DFT results

[PET-OMAD-S (machine-learned potential)] In2Ga2SeTe3 [Fmm2], -1.2% biaxial strain in the (001) plane: lowest optical phonon frequency at Γ (imaginary shown as negative) = -31.87 cm^-1
[PBE+D3(BJ)] layered perovskite TiLaLiO₄, -2.25% (001) biaxial strain, out-of-plane dimension fixed: strain energy E_s = 13.00 meV atom⁻¹, average of the two in-plane principal stresses (tension taken as positive) = -8.048 GPa
[DFT (PBEsol)] orthorhombic intermetallic NiFe [Fmmm], uniaxially strained by -2% along [100]: density of states within about 0.2 eV of the Fermi energy = 0.870 states/eV per atom, electron spin polarization in an energy window around E_F = -42.27 %, maximum site-projected spin moment = 2.575 Bohr magnetons, strain energy E_s = 3.552 meV atom⁻¹, tension-positive uniaxial stress = -5.682 GPa [lab value: unstrained Fe0.5Ni0.5 (alloy, Fm-3m): ordered moment 2.54 μB (single crystal, for Fe, 300 K, disordered, neutron scattering)]
[rigid-ion Morse (force field)] monoclinic Sc₂GeSiO₇ [Cm], under 8 GPa: mean atomic volume = 11.6 Å³ per atom
[DFT (LDA)] rhombohedral GeVCSn [R3m], under 4 GPa: density of states within about 0.2 eV of the Fermi energy = 0.577 states/eV per atom, mean Fermi velocity ⟨v_F⟩ = 5.250 10⁵ m/s
[DFT (PBEsol)] TiSe [P63/mmc]: ΔH_f = -1.20 eV/atom [lab value: TiSe (phase not stated): formation enthalpy -222 kJ/mol (298.15 K, provisional value, uncertainty 42 kJ/mol, phase homogeneity range uncertain, calorimetry)]
[DFT (PBE)] trigonal Nb₂MgPbSr₂O₉ [P-3m1], under 20 GPa: volumetric strain = -10.66 %
[Stillinger-Weber (force field)] trigonal ordered Cd₀.₂₅Zn₀.₇₅S [P3m1], uniaxially strained by +2.4% along [1-100]: mean atomic volume = 21.1 Å³ per atom
[RPBE] Cd3HgSTe3 [Pm]: lowest optical phonon frequency at Γ (imaginary shown as negative) = 24.18 cm^-1
[GFN1-xTB (tight binding)] monoclinic Si₂GeN₄ [P2₁/m]: mean atomic volume = 11.8 Å³ per atom
[hybrid DFT (HSE06)] cubic iron lead tantalum oxide (FePb₂TaO₆) [Fm-3m], uniaxially strained by -3% along [001] (remark: not the ground state; doubtful: the step to a band edge, which was taken from another method's bands, may not hold here): calculated energy gap = 2.84 eV
[MACE-MPA-0+D3(BJ) (machine-learned potential)] trigonal tin dioxide [P3₂21]: mean atomic volume = 15.8 Å³ per atom [lab value: SnO2 (P42/mnm): volume 11.92 Å³/atom (diffraction)]
[PW91] tetragonal niobium phosphide (NbP₄) [P4/mmm]: calculated energy gap = 0.00 eV
[DFT (PBEsol)] ilmenite CdSnO3 [R-3]: ΔH_f = -1.52 eV/atom
[GFN1-xTB (tight binding)] hexagonal titanium diselenide [P6₃/mmc], under 2 GPa: mean atomic volume = 18.7 Å³ per atom [lab value: TiSe2 (P-3m1) at ambient pressure: volume 21.80 Å³/atom (diffraction)]
[hybrid DFT (HSE06)] rhombohedral magnesium lead oxide (MgPbO₃) [R3c]: calculated smallest direct gap = 2.064 eV
[PET-OMat-S+D3(BJ) (machine-learned potential)] tetragonal lead aluminum tantalum oxide (Pb₂AlTaO₆) [P4/mmm], +4.5% shear, axes [001] and [110]: strain energy E_s = 8.502 meV atom⁻¹, stress in shear = 4.898 GPa
[LAK] monoclinic ordered Sc₀.₇₅In₀.₂₅N [C2/m] (remark: doubtful: it includes the strain energy of another functional's geometry): ΔH_f = -1.53 eV/atom
[DFT (r2SCAN)] rhombohedral sodium silver niobium oxide (NaAgNb₂O₆) [R3] (remark: doubtful): hole conductivity effective mass (directional harmonic mean) = 2.042 m_e
[MACE-MPA-0 (machine-learned potential)] triclinic SnMg₄GeSi₂N₈ [P1]: mean atomic volume = 12.1 Å³ per atom
[PBE+U] Ba2FeInF9 [P21]: mean atomic volume = 16.8 Å³ per atom
[DFT (PBE)] CuAu-I-type PdMn (remark: not the ground state): net spin moment = 2.22 μB per atom
[HSE06@PBE] trigonal ordered Ga₀.₅Al₀.₅Sb [P3m1], uniaxially strained by +1% along [1-100]: calculated smallest direct gap = 0.736 eV
[DFT (r2SCAN)] orthorhombic thallium titanium vanadium fluoride (TlTiV₂F₁₀) [Fdd2]: net spin moment = 0.00 μB per atom
[DFT (r2SCAN)] rhombohedral Mn₃Cu₂SbO₈ [R-3m]: maximum site-projected spin moment = 4.050 Bohr magnetons
[DFT (PBE)] lautite (CuAsS) [Pnma], (010) biaxial strain, ε = +1%: mean atomic volume = 20.3 Å³ per atom [lab value: unstrained CuAsS (Pnma): volume 19.37 Å³/atom (diffraction)]
[SevenNet-l3i5 (machine-learned potential)] LuNi4P2 [P42/mnm]: mean atomic volume = 12.7 Å³ per atom
[DFT (PBEsol)] orthorhombic zinc silicon nitride (remark: without LO-TO splitting): highest Γ-point phonon frequency = 923 cm^-1
[PET-OMAD-S (machine-learned potential)] HgAl5 [P-6m2]: lowest optical phonon frequency at Γ (imaginary shown as negative) = 14.81 cm^-1
[PET-OMat-S (machine-learned potential)] trigonal Pb₃S₂Se [P31m]: ΔH_f = -0.48 eV/atom
[SevenNet-l3i5 (machine-learned potential)] MgZn3Cd2O6 [Cm], +2% biaxial strain in the (100) plane, other dimensions held: strain energy E_s = 8.120 meV atom⁻¹, average of the two in-plane principal stresses (tension taken as positive) = 4.537 GPa
[PET-OMat-S (machine-learned potential)] rhombohedral LaSbFe₂O₆ [R3]: mean atomic volume = 12.7 Å³ per atom